{"compound": "orthorhombic Fe2Co3O6", "space_group": "Pnnm, No. 58", "method": "DFT (r2SCAN)", "magnetic moment per atom [μB/atom]": 0.0}
{"compound": "MnFeCo3Ni3", "space_group": "R-3m", "system": "+1.5% biaxial strain in the (0001) plane", "method": "DFT-PBE", "magnetic moment per atom [μB/atom]": 1.5}
{"compound": "cubic FePt", "space_group": "Pm-3m, No. 221", "method": "DFT (LDA)", "remark": "not the ground state", "magnetic moment per atom [μB/atom]": 1.7, "expt.": "FePt (P4/mmm): saturation moment per atom 1.7 μB (magnetization)"}
{"compound": "tetragonal PdCoFe2", "space_group": "P4/mmm, No. 123", "system": "+1.6% strain applied along the [100] axis", "method": "AM05", "magnetic moment per atom [μB/atom]": 1.9}
{"compound": "orthorhombic CoMn7", "space_group": "Pmmm, No. 47", "method": "vdW-DF-C09", "magnetic moment per atom [μB/atom]": 0.1}
{"compound": "trigonal In3Au3Co2", "space_group": "P3m1, No. 156", "system": "under uniaxial strain of +3% in the [0001] direction, other dimensions fixed", "method": "DFT (LDA)", "magnetic moment per atom [μB/atom]": 0.3}
{"compound": "NdAuSn", "space_group": "P63mc", "method": "DFT-PBE", "magnetic moment per atom [μB/atom]": 1.2}
{"compound": "HfCoNiSi2", "space_group": "I-4m2", "method": "DFT-PBE", "magnetic moment per atom [μB/atom]": 0.1}
{"compound": "rhombohedral PdCo", "space_group": "R-3m, No. 166", "system": "+0.75% strain applied along the [0001] axis", "method": "DFT-PBEsol", "magnetic moment per atom [μB/atom]": 1.1, "expt.": "unstrained PdCo (alloy, Fm-3m): saturation moment per atom 1.165 μB (magnetic induction)"}
{"compound": "CoCl2", "system": "sheet, +0.75% uniaxial strain along a shortest lattice vector", "method": "DFT-PBEsol", "magnetic moment per atom [μB/atom]": 1.0}
{"compound": "VS2", "system": "sheet, +1.5% uniaxial strain in its plane, at right angles to a shortest lattice vector", "method": "DFT-PBEsol", "magnetic moment per atom [μB/atom]": 0.3}
{"compound": "monoclinic Y3Sb3V2O14", "space_group": "C2, No. 5", "method": "PBE+U", "magnetic moment per atom [μB/atom]": 0.0}
{"compound": "orthorhombic VNCl", "space_group": "Cmmm, No. 65", "system": "external pressure of 6 GPa", "method": "r2SCAN+D3(BJ)-ATM", "magnetic moment per atom [μB/atom]": 0.2}
{"compound": "rhombohedral MnPSe3", "space_group": "R-3, No. 148", "method": "rev-vdW-DF2", "remark": "not the ground state", "magnetic moment per atom [μB/atom]": 0.9}
{"compound": "orthorhombic Fe4Ir4La3B6", "space_group": "Fmm2, No. 42", "method": "DFT-PBEsol", "magnetic moment per atom [μB/atom]": 0.1}
{"compound": "trigonal ReWS3Te", "space_group": "P3m1, No. 156", "method": "r2SCAN+rVV10", "magnetic moment per atom [μB/atom]": 0.1}